| compound | symmetry | system | theory | remark | result | measured |
|---|---|---|---|---|---|---|
| Ga2SiO5 | Cmcm | - | GGA-PBEsol | doubtful: two programs disagree under PBEsol | hole effective mass (harmonic mean over directions) 1.473 m₀ | - |
| tetragonal Ti3Ir4In | P4/mmm, No. 123 | In-site Pb (PbIn), 1 in 4 | DFT-LDA | - | density of states N(E) averaged over approximately EF ± 0.4 eV 0.721 states/eV per atom | - |
| tetragonal BaCuBi | I4_1md, No. 109 | (110) facet, 10.0 Å film | r2SCAN+SOC | - | electron affinity (EA) 2.97 eV | - |
| orthorhombic Mg3NiO4 | Cmmm, No. 65 | - | rigid-ion Morse (force field) | - | GH 104.4 GPa; modulus of elasticity (Hill average) 261.1 GPa; ν (Hill average) 0.250; polycrystalline longitudinal elastic wave velocity vl 8.538 km s⁻¹; aggregate shear-wave velocity VS 4.928 km s⁻¹; ΘD (elastic) 770.6 K | - |
| cubic Pd13Te3 | Fd-3m, No. 227 | Te-site Cl (ClTe) (site 2 of 2), 1 in 6 | r²SCAN | - | substitutional energy 1.58 eV | - |
| tetragonal Zr2TiIn | P4/mmm, No. 123 | neutral Zr-site vacancy (VZr), 32-atom cell | HSE | - | density of states N(E) averaged over approximately EF ± 0.4 eV 0.858 states/eV per atom | - |
| tetragonal Ga4NAs2Sb | I-42m, No. 121 | (100) facet, 8.3 Å film | r²SCAN | doubtful: the cells may differ in a second way, such as a distortion that only some of them made, so their differences needn't come from the stated change | geometric slab thickness excluding atomic radii 6.058 Å; smallest interatomic separation 1.924 Å | - |
| orthorhombic Ti4Pt3NiGe4 | Amm2, No. 38 | neutral Ge-site vacancy (VGe) (next to 1 Ni, 3 Pt and 6 Ti), 24-atom cell | DD-r2SCANH | doubtful | net spin magnetic moment per cell 0.250 Bohr magnetons; largest local magnetic moment (spin contribution) 0.067 Bohr magnetons | - |
| triclinic Rh3CoNi3Al7 | P1, No. 1 | neutral Co-on-Ni antisite defect (CoNi) (next to 8 Al, 2 Co and 4 Rh), 28-atom cell, from the pure elements | r²SCAN | - | formation enthalpy 0.11 eV | - |
| rhombohedral ScNi3PtAu | R3m, No. 160 | - | MACE-MPA-0 (machine-learned potential) | - | GH 70.63 GPa; modulus of elasticity (Hill average) 184.6 GPa; highest zone-center phonon frequency of the computed cell 282.0 cm^-1; ν (Hill average) 0.307; polycrystalline longitudinal elastic wave velocity vl 4.634 km s⁻¹; aggregate shear-wave velocity VS 2.445 km s⁻¹ | - |
| Nb2W2O11 | R-3m | sheet, 2 layers | r2SCAN+rVV10 | - | calculated bandgap 2.81 eV | - |
| rhombohedral PdAl4Si | R-3m, No. 166 | (11-20) facet, 6.3 Å film | GGA-PBEsol | - | workfunction 4.47 eV | - |
| orthorhombic TiV2C2 | Immm, No. 71 | C-site N (N_C), 7.14% N | r²SCAN | - | unit cell dimension a 2.992 Å; cell parameter along the b axis 4.001 Å; unit-cell edge length c 9.201 Å; average nearest-neighbor distance at the 6-coordinate dopant site 2.039 Å; per-atom volume change ΔV/V0 -0.349 % | - |
| rhombohedral Au2Sn3 | R-3c, No. 167 | Au-site Ag (AgAu), 1 in 12 | HSE | - | substitutional energy 0.64 eV | - |
| wolframite-type magnesium molybdate | - | O-site Ge (GeO) (next to 1 Mg and 2 Mo), 1 in 16 | r²SCAN | doubtful | calculated maximum gap around the Fermi energy 1.170 eV | MgMoO4 (C2/m): optical gap 4.97 eV (the energy at which the edge's Urbach tails converge, from 100 to 500 K, by optical absorption, on a single crystal) |
| Cr3NbTi2N6 | P3m1 | neutral Cr vacancy (site 2 of 3), 48-atom cell | HSE | - | net spin magnetic moment per cell 29 Bohr magnetons; largest local magnetic moment (spin contribution) 2.622 Bohr magnetons | - |
| tetragonal Mg5La4Y | P4/mmm, No. 123 | (101) facet, 11.4 Å film | HSE | - | density of states N(E) averaged over approximately EF ± 0.2 eV 0.817 states/eV per atom | - |
| CaSn2Sb | P4/mmm | neutral Sb-on-Sn antisite, 32-atom cell | vdW-DF3-opt2 | - | density of states N(E) averaged over approximately EF ± 0.4 eV 0.516 states/eV per atom | - |
| tetragonal CFTS | I-42m, No. 121 | (100) facet, 8.1 Å film | GGA-PBEsol | not the ground state | workfunction 5.33 eV | - |
| Al2B5N7 | Cm | Sn substituting for Al, 1 in 6 | r2SCAN+rVV10 | doubtful: the cells may differ in a second way, such as a distortion that only some of them made, so their differences needn't come from the stated change | unit cell dimension a 4.387 Å; cell parameter along the b axis 17.94 Å; unit-cell edge length c 2.994 Å; average nearest-neighbor distance at the 4-coordinate dopant site 2.100 Å; per-atom volume change ΔV/V0 -4.930 % | - |
| tetragonal Fe4RhPd4 | I4/mmm, No. 139 | - | PET-OMat-S (machine-learned potential) | without LO-TO splitting | maximum zone-center phonon frequency (no LO-TO splitting) 230 cm^-1 | - |
| Mg2AgInS4 | Fmm2 | - | mTASK | - | median optical excitation energy 8.775 eV | - |
| monoclinic Sc8As4S3 | C2/m, No. 12 | neutral Sc-site vacancy (VSc) (next to 2 As and 3 S), 30-atom cell | GGA-PBEsol | - | density of states N(E) averaged over approximately EF ± 0.4 eV 0.397 states/eV per atom | - |
| tetragonal AgCu2Cl4 | P-42m, No. 111 | - | HSEsol | - | largest local magnetic moment (spin contribution) 0.355 Bohr magnetons | - |
| triclinic Sc6Ge2PS3 | P-1, No. 2 | S-site I (IS) (site 2 of 2), 1 in 9 | r²SCAN | - | unit cell dimension a 3.805 Å; cell parameter along the b axis 7.638 Å; unit-cell edge length c 8.531 Å; average nearest-neighbor distance at the 6-coordinate dopant site 2.906 Å; per-atom volume change ΔV/V0 2.468 % | - |
| trigonal Mo3VSe3Te5 | P3m1, No. 156 | - | r2SCAN+rVV10 | - | density of states N(E) averaged over approximately EF ± 0.4 eV 0.130 states/eV per atom; spin polarization near the Fermi level 21.50 %; largest local magnetic moment (spin contribution) 1.158 Bohr magnetons | - |
| hexagonal La5Pb3S | P6_3/mcm, No. 193 | Pb-site Sb (SbPb), 1 in 12 | HSEsol | - | density of states N(E) averaged over approximately EF ± 0.4 eV 0.532 states/eV per atom | - |
| trigonal PdAuSnBi | P3m1, No. 156 | neutral Pd-on-Au antisite defect (PdAu), 36-atom cell | optB88-vdW | - | density of states N(E) averaged over approximately EF ± 0.4 eV 0.466 states/eV per atom | - |
| orthorhombic Fe3Ni4Pd | Cmmm, No. 65 | - | GGA-PBEsol | - | total magnetic moment per atom 1.38 μ_B/atom | - |
| IrCu3Al6 | P3m1 | (11-20) surface, 4.1 Å film | DFT-LDA | - | density of states N(E) averaged over approximately EF ± 0.2 eV 0.483 states/eV per atom | - |
| tetragonal MgLaAgSi2 | I-4m2, No. 119 | - | HSE | - | calculated bandgap 0.00 eV | - |
| YFBr2 | - | neutral F-site vacancy (VF) in a sheet, 36-atom cell, from the pure elements | AM05 | doubtful: it includes the strain energy of another functional's geometry | formation enthalpy 6.85 eV | - |